Calculated properties

## ZrHfO4 (space group Pnc2, #30)
r2SCAN results
calculated energy gap: 5.0 eV

## NbW2Mo3 (space group Cmm2, #35), -1.5% biaxial strain in the (010) plane
revPBE results
electronic density of states near the Fermi level (within about 0.2 eV): 0.489 states/eV per atom

## Mo3Ag (space group P2/m, #10)
PET-MAD-S 1.6 (machine-learned potential) results
average volume per atom: 16 Å³ per atom

## In4Bi3Sb (space group P-43m, #215)
LDA results
theoretical density: 6.988 g/cc
average nearest-neighbor distance: 2.836 Å
cell parameter a: 6.597 Å
mean Bi-site bond distance (CN = 4): 2.870 Å

## Rb2K2Co3O6 (space group C2/m, #12)
PBE+U results
cell parameter a: 9.379 Å
b-axis length: 6.310 Å
c: 7.987 Å
β (conventional cell): 91.60 °

## TaW2MoS8 (space group P-6m2, #187)
r2SCAN results
remark: doubtful
electronic density of states near the Fermi level (within about 0.4 eV): 0.170 states/eV per atom

## WMo3S4Se4 (space group P3m1), -1% biaxial strain in the (0001) plane
r2SCAN+D3(BJ) results
average volume per atom: 19 Å³ per atom

## YScAlN3 (space group P3m1, #156)
PBEsol results
theoretical density: 4.992 g/cc
average nearest-neighbor distance: 2.210 Å
cell parameter a: 3.180 Å
c: 7.704 Å
mean Al-site bond distance (CN = 6): 2.148 Å

## GaAl4As5 (space group R3m, #160), +1.2% uniaxial strain along [0001]
PBEsol results
average volume per atom: 23 Å³ per atom

## Cd5Zn5S2Se8 (space group Cm)
PBE results
cell parameter a: 34.29 Å
b-axis length: 4.167 Å
c: 7.248 Å
theoretical density: 5.094 g/cc
average nearest-neighbor distance: 2.508 Å
β (conventional cell): 93.87 °

## AgCrS2 (space group R3m)
PBEsol results
formation energy per atom: -0.5 eV atom⁻¹

## CdZn4S5 (space group R3m, #160)
PW91 results
average volume per atom: 22 Å³ per atom

## CsCl-type ruthenium monosilicide, +2% biaxial strain in the (001) plane
r2SCAN results
average volume per atom: 13 Å³ per atom

## Pb2ZnSn2Te5 (space group P4mm, #99)
PBEsol results
formation energy per atom: -0.1 eV atom⁻¹

## orthorhombic tridymite (silica) (space group C2221, #20), +1.5% uniaxial strain along [100]
PBE results
average volume per atom: 16 Å³ per atom
lab value: unstrained SiO2 (C2221): volume 15.08 Å³/atom (diffraction)

## WMo3Si8 (space group C2/m)
PBEsol results
average volume per atom: 13 Å³ per atom